Simulation summary

| crystal | symmetry | case | theory | atomic volume [A^3/atom] | lab value |
|---|---|---|---|---|---|
| InAlCl6 | C2 | +1% biaxial strain in the (001) plane | PET-MAD-S 1.6+D3(BJ) (machine-learned potential) | 24.7 | - |
| SnCu7 | Fm-3m, cubic | - | r²SCAN | 12.8 | - |
| kesterite SnZnCu2Se4 | - | - | vdW-DF3-opt1 | 22.9 | SnZnCu2Se4 (I-42m): volume 22.93 Å³/atom (diffraction) |
| AuRb2H | R-3m, rhombohedral | - | r²SCAN | 34.3 | - |
| SnTiAl4O10 | Amm2, orthorhombic | - | PBEsol | 10.6 | - |
| B3PN2 | Cmcm, orthorhombic | - | GFN1-xTB (tight binding) | 10.8 | - |
| FeAlGa | Fdd2 | - | r²SCAN | 12.6 | - |
| SnO2 | Pbca, orthorhombic | - | PBEsol | 11.0 | SnO2 (P42/mnm): volume 11.97 Å³/atom (diffraction) |